| Compound | Space group | System | observed | Method | Remark | Average volume per atom [Å^3/atom] |
|---|---|---|---|---|---|---|
| B4 P3 Sb1 | Amm2 | - | - | SevenNet-l3i5 (machine-learned potential) | - | 13.2 |
| NpBr4 | I41/amd | +0.75% biaxial strain in the (100) plane | - | CHGNet 0.3.0 (machine-learned potential) | - | 33.9 |
| weberite-type La<sub>3</sub>NbO<sub>7</sub> | Pnma | - | volume = 14.94 Å³/atom (diffraction) | r2SCAN | - | 15.1 |
| ScHfFeGe2 | C2/m | - | - | r2SCAN | - | 16.5 |
| Sc3AlN4 | R-3m | - | - | optB88-vdW | - | 10.7 |
| As2 Cs1 S7 V1 | C2 | - | - | MACE-MPA-0 (machine-learned potential) | doubtful: it relaxed to a cell whose proportions differ from the given one's by over 8% | 28.4 |
| Sb4 Sc5 Se1 | I4/m | - | - | r2SCAN | - | 24.5 |
| Mo4 W3 | Fmm2 | uniaxial strain ∥ [001]: +1.6% | - | PBEsol | - | 15.6 |
| Ag2 Cl6 Cu1 P1 | R3 | - | - | rev-vdW-DF2 | - | 31.3 |
| Fe1 Ir1 Nb4 Ta2 | Pm | - | - | r2SCAN | - | 16.6 |
| Si1 Te2 | Pa-3 | uniaxial strain ∥ [111]: -0.8% | - | OFR2 | - | 25.5 |
| Ag2 Li1 P2 Yb1 | P-3m1 | - | - | BEEF-vdW | - | 17.6 |